Calculated properties

Compound & Symmetry & Case & Theory & Result & expt. \\
\hline
V$_2$KBr$_6$ & #162 & spins antiparallel between neighbouring (0001) planes & DFT (r2SCAN) & N(E) within ~0.4 eV of E$_F$ 0.605 states/eV per atom; largest on-site spin moment 2.345 Bohr magnetons; energy relative to the solution obtained from ferromagnetic initial spins 0.97 meV per V atom & - \\
Mo$_3$W$_2$Ta$_3$ & #47 & +2% equibiaxial strain in (001) & MACE-MPA-0 (machine-learned potential) & atomic volume 17.0 Å^3/atom & - \\
C18H10Cl2N2O4 & P21/c & - & r2SCAN+rVV10 & atomic volume 9.9 Å^3/atom & volume = 10.73 Å³/atom (305 K, diffraction) \\
PbMg$_4$P$_2$As$_2$ & #123 & - & DFT (r2SCAN) & atomic volume 24.6 Å^3/atom & - \\